Simulation summary

r2SCAN meta-GGA gives cubic Bi₁₂O₂₀Po in I23 a cell volume per atom of 17 Å³ per atom. Measurements on MgNaSb (P4/nmm) find a volume of 27.57 Å³/atom (diffraction). r²SCAN+rVV10 predicts that orthorhombic MgNaSb in Pnma has a cell volume per atom of 26 Å³ per atom. r²SCAN+rVV10 predicts that MgBeF4 in Cmcm has a cell volume per atom of 10 Å³ per atom. When Cu2GeHgS4 (I-42m) is measured, the volume is 19.84 Å³/atom (diffraction). r2SCAN meta-GGA predicts that kesterite-type Cu₂GeHgS₄ has a cell volume per atom of 20 Å³ per atom.